In experiments on UH2O4 (Pbca), the volume is 12.59 Å³/atom (diffraction). Within SevenNet-l3i5 (machine-learned potential), UH2O4 (Cmce) is found to have a volume per atom of 11.0 Å³/atom. Sn4Hg2S3Te3 (Pm) was studied in HSE, where its calculated smallest valence-to-conduction band gap at the same k-point equals 1.120 eV. ScInPbCl6 (P312) (uniaxially strained by +1.5% along [0001], zero transverse strain) was studied in OFR2, where its strain energy per atom equals 0.037 meV per atom and its applied uniaxial stress (σ > 0 for tension) equals 0.299 GPa. C7H6N4Se3 (P-1) was studied in r2SCAN+D4 (remark: doubtful: it includes the strain energy of another functional's geometry), where its enthalpy of formation equals 0.11 eV/atom.